First-principles data

Zr2Ru3IrSi2Ge (Amm2) was studied in vdW-DF2, where its calculated band gap equals 0.00 eV.
SrLi2Au2Al2 (R-3m, #166) was studied in DFT (PBEsol), where its formation energy equals -0.44 eV/atom.
Within SCAN, Li2GeF6 (P321) (remark: doubtful: it includes the strain energy of another functional's geometry) is found to have a formation energy of -2.98 eV/atom.
CrZnO2 (R-3m, #166) was studied in DFT (PBEsol), where its magnetic moment equals 0.63 μB/atom.
Ni3Au4 (I4/mmm, #139) (under uniaxial strain of -1.2% in the [100] direction) was studied in PBEsol+DMFT, where its largest lasting moment of a d shell in the paramagnet equals 0.377 μB, its largest instantaneous moment of a d shell equals 1.022 μB and its mass enhancement of the quasiparticles equals 2.445.
Ti4InN2S (P-6m2) (+2.4% biaxial strain in the (11-20) plane) was studied in DFT (r2SCAN), where its strain normal to the (11-20) plane equals -1.392 %.
Within LAK, Ni2AuSn (F-43m) (remark: doubtful: it includes the strain energy of another functional's geometry) is found to have a formation energy of 0.22 eV/atom.
6R-TaSe2 (R3m) was studied in r2SCAN-L, where its density of states within about 0.2 eV of the Fermi level equals 0.640 states/eV per atom.
TaCoNiPt (F-43m, #216) was studied in hybrid DFT (HSE06) (remark: without LO-TO splitting), where its highest zone-center phonon equals 222 cm-1.
Within rVV10, W2MnTe4Se2 (P3m1) (remark: not the ground state) is found to have a volume of 25.5 Å³/atom.
Within PET-OMAD-S (machine-learned potential), Sr6IrO (P-31m, #162) (under uniaxial strain of +1.6% in the [0001] direction) is found to have a volume of 39.1 Å³/atom.
FeV2S6 (C2/m, #12) was studied in vdW-DF2 (remark: doubtful), where its density of states within about 0.2 eV of the Fermi level equals 0.392 states/eV per atom.
In2Ga3P4As (Cm, #8) (pressurized to 2 GPa) was studied in GLLB-SC, where its calculated band gap equals 1.76 eV.
In2Al3As3Sb2 (Imm2, #44) was studied in hybrid DFT (HSE06), where its calculated band gap equals 1.02 eV.
HfTiNbN3 (P3m1, #156) was studied in DFT (LDA), where its density of states within about 0.2 eV of the Fermi level equals 0.388 states/eV per atom.
PbBiPO6 (P312) was studied in SevenNet-0 (machine-learned potential), where its bulk modulus equals 107 GPa.
LiZnFeO3 (C2, #5) was studied in hybrid DFT (HSE06), where its calculated band gap equals 3.25 eV.
Within DFT (PBEsol), PrMnTiSn2 (I-4m2) (remark: doubtful) is found to have a formation energy of -0.29 eV/atom.
Ta6MoW4Ir (Imm2, #44) was studied in mBEEF, where its density of states within about 0.4 eV of the Fermi level equals 0.495 states/eV per atom.
BaCa2Sc4O9 (R-3m, #166) was studied in DFT (r2SCAN), where its hole mass (harmonic mean over directions) equals 1.375 m_e.
Within PET-MAD-S 1.6 (machine-learned potential), Hf2Se3 (R-3, #148) is found to have an elastic constant C44 of 60.98 GPa, a Poisson's ratio (Hill average) of 0.228, a longitudinal speed of sound in a polycrystal of 4.048 km/s, a transverse speed of sound in a polycrystal of 2.402 km/s and an elastic Debye temperature of 278.4 K.
ZnS (P3m1, #156) (pressurized to 6 GPa) was studied in hybrid DFT (HSE06), where its calculated band gap equals 3.61 eV. In the lab, ZnS (sphalerite, F-43m) at ambient pressure shows a band gap of 3.6 eV.
Within DFT (PBEsol), V2MoO8 (C2/m, #12) (pressurized to 8 GPa) is found to have a volume of 11.9 Å³/atom. Experimentally, V2MoO8 (Cmm2) at ambient pressure has a volume of 13.18 Å³/atom (diffraction).
Within DFT (PBEsol), NaSnPO5 (C2/c, #15) is found to have a volume of 12.1 Å³/atom.